According to DFT (PBEsol), the neutral point defect Li_i in Y2InN3 [I4/mmm] (supercell size: 30 atoms) has a greatest distance moved by any host atom of 0.341 Å.

According to DFT-LDA, ZrTiN [Cmmm] has an electronic DOS in a window of about ±0.4 eV centered on the Fermi energy of 0.571 states/eV per atom.

According to DFT (PBE), the point defect Ru_Fe (next to 8 Fe) in Fe9Co7 [Pm-3m] (dopant: Ru, 5.56%) has an electronic DOS in a window of about ±0.4 eV centered on the Fermi energy of 0.802 states/eV per atom, a spin polarization ratio near the Fermi energy of -44.28 %, a total spin magnetic moment of the cell of 69.86 μB and a maximum spin magnetic moment on a single atom of 2.652 μB.

At the optB88-vdW level, NbWSe4 [Cm] shows an electronic DOS in a window of about ±0.2 eV centered on the Fermi energy of 0.516 states/eV per atom.

Experiment gives the (10-10) surface of ZnO (P63mc) an electron affinity of 4.6 eV ((10-10) face). According to DFT (PBEsol), a (10-10)-oriented surface of zinc monoxide (8.4 Å thin film) has an electron affinity χ of 4.85 eV.

According to HSE03, TiSnO4 [I-4m2] has a calculated band gap of 3.63 eV.

According to PET-OMat-S (machine-learned potential), a (001)-oriented surface of LaAsO3 [P21/m] (18.2 Å thin film) has a surface energy γ of 0.43 J/m^2.

According to optB86b-vdW+U, BaPbSn2O6 [Pmm2] (remark: doubtful) has a harmonic mean of the directional hole effective masses of 1.262 m₀.

According to SevenNet-0+D3(BJ) (machine-learned potential), a neutral W interstitial in W4S5Se3 [Pm] (24-atom cell, from the pure elements) has an E_f of 2.37 eV.

According to r2SCAN+rVV10, VHfS4 [P2/m] (remark: doubtful: it includes the strain energy of another functional's geometry) has a formation energy per atom of -1.43 eV atom⁻¹.

At the r2SCAN+rVV10 level, a sheet of W2CrMoO12 [Cm] (2 layers) (remark: doubtful) shows a calculated lowest direct bandgap of 0.684 eV.

According to DFT (PBE), a (010)-oriented surface of Pd7Ga3 [C2/m] (4.1 Å thin film) has a surface energy γ of 1.35 J/m^2.